Volume, by material and method

C15 TbMn2
- experiment: 18.44 Å³/atom (diffraction)
- experiment: 18.65 Å³/atom (diffraction)
- calculated, r2SCAN: 20.13 Å³/atom

vacancy-ordered double perovskite Rb2PdBr6 (Fm-3m)
- experiment: 27.94 Å³/atom (diffraction)
- calculated, PBE: 34.13 Å³/atom
- calculated, r2SCAN: 31.93 Å³/atom
- calculated, HSE06: 33.31 Å³/atom

UCuPO (P4/nmm)
- experiment: 14.70 Å³/atom (153 K, diffraction)
- calculated, PBEsol: 13.93 Å³/atom
- calculated, rVV10: 14.98 Å³/atom
- calculated, r2SCAN: 14.84 Å³/atom

olivine-type LiCoPO4
- experiment: 10.15 Å³/atom (243 K, diffraction)
- experiment: 10.12 Å³/atom (298 K, diffraction)
- experiment: 10.12 Å³/atom (298 K, diffraction)
- experiment: 10.17 Å³/atom (298 K, diffraction)
- calculated, HSE06: 10.16 Å³/atom
- calculated, rev-vdW-DF2: 9.849 Å³/atom
- calculated, PBE: 10.18 Å³/atom

KHoS2 (R-3m)
- experiment: 25.39 Å³/atom (303 K, diffraction)
- calculated, r2SCAN: 25.49 Å³/atom
- calculated, r2SCAN+rVV10: 25.11 Å³/atom

C6H4O2NCl (P-1)
- experiment: 11.04 Å³/atom (90 K, diffraction)
- experiment: 11.01 Å³/atom (90 K, diffraction)
- calculated, HSE06+D3: 11.2 Å³/atom
- calculated, r2SCAN+D3(BJ): 10.79 Å³/atom
- calculated, r2SCAN+rVV10: 10.6 Å³/atom

gamma-zirconium phosphate (Zr(H2PO4)(PO4)·2H2O)
- experiment: 11.48 Å³/atom (diffraction)
- calculated, r2SCAN+rVV10: 11.23 Å³/atom

cinnabar (HgS)
- experiment: 23.55 Å³/atom (diffraction)
- calculated, r2SCAN: 25.35 Å³/atom

β-AgI
- experiment: 34.03 Å³/atom (diffraction)
- calculated, PBEsol: 33.52 Å³/atom
- calculated, HSE06: 36.27 Å³/atom
- calculated, PBE0: 36.23 Å³/atom

KY2Ti2O5S2 (P4/mmm)
- experiment: 17.11 Å³/atom (diffraction)
- calculated, r2SCAN: 17.01 Å³/atom

CeC2 (I4/mmm)
- experiment: 16.21 Å³/atom (diffraction)
- calculated, PBEsol: 14.31 Å³/atom
- calculated, r2SCAN: 14.9 Å³/atom
- calculated, HSE06: 14.19 Å³/atom

DyCo(CN)6·4H2O (Cmcm)
- experiment: 12.08 Å³/atom (300 K, diffraction)
- calculated, r2SCAN+rVV10: 11.6 Å³/atom

Ag3AsS4 (Pmn21)
- experiment: 22.33 Å³/atom (diffraction)
- calculated, r2SCAN: 22.58 Å³/atom
- calculated, PBE: 23.23 Å³/atom
- calculated, PET-OMAD-S+D3(BJ) (machine-learned potential): 20.47 Å³/atom

C10H14N8O2 (P-1)
- experiment: 9.13 Å³/atom (293 K, diffraction)
- calculated, r2SCAN+rVV10: 8.38 Å³/atom

Ce2Ni7P4 (Pmn21)
- experiment: 13.95 Å³/atom (293 K, diffraction)
- calculated, r2SCAN: 13.61 Å³/atom

BaMo2O2(P2O7)2 (P21/c)
- experiment: 13.17 Å³/atom (diffraction)
- calculated, r2SCAN+U: 13.35 Å³/atom